Calculated properties

DFT-PBE run on Sc2Pt (Pnma), (001) surface, 16.5 Å film finished: work function = 3.11 eV
DFT-PBEsol run on MoNi, (110) film, about 11 Å thick ({100} on the underlying cubic axes) finished: work function = 4.37 eV
rev-vdW-DF2 run on TaMoS4 (C2/m), sheet, 2 layers finished: work function = 6.19 eV
DFT-PBE run on alpha-Ti2O3, (0001) slab, 9.3 Å film finished: work function = 3.19 eV [experiment: Ti2O3 (R-3c): work function = 3.9 eV (single crystal, (10-12) face, UHV cleaved)]
rVV10 run on GeSb2Se2Te2, neutral Sb-on-Ge antisite defect in a sheet, 28-atom cell (remark: doubtful) finished: work function = 5.17 eV
DFT (r2SCAN) run on Ba2PdO3, slab model of the (100) surface, about 10 Å thick, with Ca for the outermost Ba finished: work function = 3.37 eV
DFT-PBE run on hcp Sc (P63/mmc), (0001) surface, 5.1 Å film finished: work function = 3.48 eV [experiment: Sc (P63/mmc): work function = 3.5 eV]
DFT (LDA) run on Si2CGe (P3m1), (11-20) surface, 5.1 Å film finished: work function = 5.17 eV
DFT-PBE run on Ti2Ag (I4/mmm, no. 139), (001) slab, 12.1 Å film finished: work function = 3.90 eV
DFT (r2SCAN) run on FeMnSSe (R3m, no. 160), (11-20) slab, 7.0 Å film (remark: doubtful) finished: work function = 4.78 eV
PW91 run on Ag3Sn (Pmmn), (100) surface, 4.8 Å film finished: work function = 4.27 eV
PW91 run on W3Mo2 (Fmmm, no. 69), (010) slab, 6.7 Å film finished: work function = 4.85 eV
rev-vdW-DF2 run on RuFeCl6 (R3, no. 146), nanosheet, 1 layer finished: work function = 6.39 eV
DFT-PBE run on TiNbRu2 (P4/mmm, no. 123), (110) slab, 6.5 Å film finished: work function = 4.21 eV
optB88-vdW run on AgAl (R-3m), (11-20) surface, 7.3 Å film finished: work function = 4.57 eV
DFT-PBEsol run on TiSn4S10, Cl substituting for S (site 1 of 5) in a sheet, 5% Cl finished: work function = 5.55 eV